compound; space group; system; method; remark; static dielectric constant; lab value
α-Ga2O3; R-3c; -; GGA-PBEsol; -; 15; Ga2O3 (alpha, corundum, R-3c): static permittivity 18.01 (film, along c, 300 K, infrared ellipsometry with LST relation)
rhombohedral ordered AlP₀.₇₅As₀.₂₅; R3m; at the lattice parameters of Ga₄P₃As; r²SCAN; -; 10; -
LiNO3; R-3c; +0.5% uniaxial strain along [1-100]; GGA-PBEsol; -; 7; -
tetragonal MgCd₂HgS₄; I4̄2m; -; GGA-PBEsol; doubtful; 11; -
orthorhombic Cd₃Be₂Te₅; Imm2; -; GGA-PBEsol; -; 11; -
trigonal BeCdHgS₃; P3m1; -; GGA-PBEsol; doubtful; 13; -
orthorhombic potassium trisulfide; Cmc2₁; under uniaxial strain of +2.4% in the [100] direction; GGA-PBEsol; doubtful; 8; -
InAlTe2; I-42d; -; GGA-PBEsol; -; 29; -